Computed values

1. CuPd5AuSn (Amm2): HSE06 volume 15.5 Å³/atom
2. VWAl (P3m1), (11-20) surface, 8.7 Å film: PBEsol work function 4.62 eV
3. Y3ScIn4(110) (P4/mmm), 12.9-Å-thick slab: PBEsol surface energy 1.05 J/m2
4. ScHf2B6 (P-31m), neutral scandium-on-hafnium antisite, 27-site supercell, all Δμ = 0 relative to the elemental phases: HSE06 (remark: doubtful: it includes the strain energy of another functional's geometry) defect formation energy 0.77 eV
5. Mo7Ag (P4/mmm): HSE12s density of states within about 0.4 eV of the Fermi level 0.673 states/eV per atom
6. MnFeNi6 (P4/mmm), neutral nickel vacancy (next to 4 Mn and 8 Ni), 32-site supercell, all Δμ = 0 relative to the elemental phases: optPBE-vdW (remark: doubtful: it includes the strain energy of another functional's geometry) defect formation energy 1.47 eV
7. ordered Ag3In0.5Al0.5(11-20) (R-3), 11.5-Å-thick slab: r2SCAN surface energy 0.83 J/m2
8. SiO2 (C2/m): MACE-MPA-0 (machine-learned potential) energy of formation -2.97 eV/atom; vs experiment: SiO2 (α-quartz, P3121): formation enthalpy -217 kcal/mol (298 K)
9. CaMnF6 (C2/m): r2SCAN+rVV10 (remark: doubtful) mean electron mass 2.64 m_e
10. YAgS2(11-20) (P3m1), 10.0-Å-thick slab: HISS calculated smallest direct gap 3.662 eV
11. epsilon-InSe, 2D slab, thickness of 3 layers: PBEsol+D3(BJ) electron affinity 4.74 eV; vs experiment: InSe (layered, R3m): electron affinity 4.45 eV (few layers)
12. ordered W0.75Mo0.25Mn2 (P3m1), neutral tungsten-on-manganese antisite (site 4 of 4), periodic cell with 36 atoms: r2SCAN mean outward shift of the defect site's first shell of neighbours 0.083 Å, largest shift of a host atom 0.103 Å
13. La2RuN3 (Immm), neutral nitrogen vacancy (next to 2 Ru), 30-site supercell, all Δμ = 0 relative to the elemental phases: PBEsol defect formation energy 1.57 eV
14. CuO (P42/mmc), Si substituting for O, 1 in 16: r2SCAN substitution energy 2.99 eV
15. TiS2 (I41/amd), phosphorus replacing sulfur, 1-in-32 replacement: HSE06 (remark: doubtful: the cell isn't fully relaxed) substitution energy 2.48 eV
16. TiNb2SiGe5 (C2): HSE03 density of states within about 0.4 eV of the Fermi level 0.262 states/eV per atom, energy of mixing from TiNb2Ge6 and TiNb2Si6 in the C222 structure 10.27 meV/atom